Calculated properties

| Formula | Space group | Method | Remark | Result | observed |
|---|---|---|---|---|---|
| orthorhombic Ra2U2O7 | Imma | r2SCAN+U | - | maximum local magnetic moment 0.91 μB; J_s 0.00 T; FM stabilisation energy against the most favourable competing order -3 meV per magnetic atom | - |
| hexagonal KV3Si2O9 | P63/mmc | r2SCAN+U | - | maximum local magnetic moment 1.47 μB; J_s 0.00 T; FM stabilisation energy against the most favourable competing order -5 meV per magnetic atom | - |
| Ag2Co2In(PO4)3 | C2/c | r2SCAN+U | - | maximum local magnetic moment 2.60 μB; J_s 0.00 T; FM stabilisation energy against the most favourable competing order -3 meV per magnetic atom | - |
| monoclinic Fe5O8 | Cc | r2SCAN+U | - | maximum local magnetic moment 3.90 μB; J_s 0.00 T; FM stabilisation energy against the most favourable competing order -166 meV per magnetic atom | - |
| UTaC2 | R-3m | r2SCAN meta-GGA | - | maximum local magnetic moment 1.19 μB; J_s 0.00 T; absolute DOS spin polarization at E_F 0.00 %; FM stabilisation energy against the most favourable competing order -22 meV per magnetic atom | - |
| hexagonal HfMn6GaSn5 | P-6m2 | r2SCAN meta-GGA | - | maximum local magnetic moment 3.49 μB; J_s 0.00 T; absolute DOS spin polarization at E_F 0.00 %; FM stabilisation energy against the most favourable competing order -22 meV per magnetic atom | - |
| rhombohedral Li2Ni19Si6O32 | R3m | r2SCAN meta-GGA | - | maximum local magnetic moment 1.67 μB; J_s 0.04 T; FM stabilisation energy against the most favourable competing order -91 meV per magnetic atom | - |
| monoclinic Ba2SmMoO6 | C2/m | r2SCAN+U | 4f moments left out | maximum local magnetic moment 0.52 μB; J_s 0.00 T; FM stabilisation energy against the most favourable competing order -14 meV per magnetic atom | - |
| monoclinic Cu2NiMnO4 | C2/c | r2SCAN meta-GGA | - | maximum local magnetic moment 2.55 μB; J_s 0.00 T; FM stabilisation energy against the most favourable competing order -24 meV per magnetic atom | - |
| tetragonal Co4Mn19S14 | P-4m2 | r2SCAN meta-GGA | - | maximum local magnetic moment 4.15 μB; J_s 0.38 T; absolute DOS spin polarization at E_F 54 %; FM stabilisation energy against the most favourable competing order -119 meV per magnetic atom | - |
| hexagonal LiWN2 | P63/mmc | r2SCAN+rVV10 | - | maximum local magnetic moment 0.16 μB; J_s 0.15 T; absolute DOS spin polarization at E_F 48 %; FM stabilisation energy against the most favourable competing order 8 meV per magnetic atom | - |
| orthorhombic GdLu3O6 | Ibca | r2SCAN meta-GGA | the magnetic order is undecided | maximum local magnetic moment 6.84 μB; J_s 0.57 T; FM stabilisation energy against the most favourable competing order 0.0 meV per magnetic atom | - |
| triclinic Ni4TaNb3Sb4O24 | P1 | r2SCAN+U | the magnetic order is undecided | maximum local magnetic moment 1.70 μB; J_s 0.00 T; FM stabilisation energy against the most favourable competing order 0.0 meV per magnetic atom | - |
| monoclinic Cu2V2O7 | P21/c | r2SCAN+U | - | maximum local magnetic moment 0.72 μB; J_s 0.00 T; FM stabilisation energy against the most favourable competing order -9 meV per magnetic atom | Cu2V2O7 (Fdd2): ordered moment = 0.84 μB (for Cu, 5 K, neutron powder diffraction) |
| orthorhombic AuRhS2 | Pmmm | r2SCAN meta-GGA | the magnetic order is undecided | maximum local magnetic moment 0.18 μB; J_s 0.00 T; absolute DOS spin polarization at E_F 0.00 %; FM stabilisation energy against the most favourable competing order -3 meV per magnetic atom | - |
| V2SnC MAX phase | - | r2SCAN meta-GGA | the magnetic order is undecided | maximum local magnetic moment 0.31 μB; J_s 0.00 T; absolute DOS spin polarization at E_F 0.00 %; FM stabilisation energy against the most favourable competing order -1 meV per magnetic atom | - |
| CrUTiO6 | P312 | r2SCAN meta-GGA | - | maximum local magnetic moment 2.32 μB; J_s 0.45 T; FM stabilisation energy against the most favourable competing order 13 meV per magnetic atom | - |
| MnFeCoSi | F-43m | r2SCAN meta-GGA | - | maximum local magnetic moment 2.82 μB; J_s 1.08 T; absolute DOS spin polarization at E_F 98 %; FM stabilisation energy against the most favourable competing order 59 meV per magnetic atom | ordered moment = 2.22 μB (polycrystal, for Mn, 295 K, XMCD sum rules), saturation moment per atom = 0.8825 μB (single crystal, 50 K, magnetometry) |
| tetragonal Fe3N | I41/amd | r2SCAN meta-GGA | the magnetic order is undecided | maximum local magnetic moment 2.75 μB; J_s 0.00 T; absolute DOS spin polarization at E_F 0.00 % | Fe3N (P6322): ordered moment = 2.2 μB (powder, for Fe, 4.2 K, time-of-flight neutron diffraction); Fe3N (ε, P6322): saturation magnetisation = 1.407 T (298 K) |
| monoclinic Na2NiHfO4 | P2/m | r2SCAN+U | - | maximum local magnetic moment 1.70 μB; J_s 0.00 T; FM stabilisation energy against the most favourable competing order -2 meV per magnetic atom | - |
| hexagonal Ba4Zn3Ga5 | P-6m2 | r2SCAN meta-GGA | the magnetic order is undecided | maximum local magnetic moment 0.06 μB; J_s 0.00 T; absolute DOS spin polarization at E_F 8 % | - |
| spinel CoFe2S4 | Fd-3m | r2SCAN meta-GGA | - | maximum local magnetic moment 3.42 μB; J_s 0.53 T; absolute DOS spin polarization at E_F 33 % | - |
| tetragonal Sr3Fe2O5Cl2 | I4/mmm | r2SCAN+U | - | maximum local magnetic moment 3.76 μB; J_s 0.00 T; FM stabilisation energy against the most favourable competing order -299 meV per magnetic atom | ordered moment = 4.4 μB (for Fe, neutron powder diffraction at low temperature) |
| tetragonal PbNi2V2O8 | I41cd | r2SCAN+U | - | maximum local magnetic moment 1.68 μB; J_s 0.00 T; FM stabilisation energy against the most favourable competing order -14 meV per magnetic atom | - |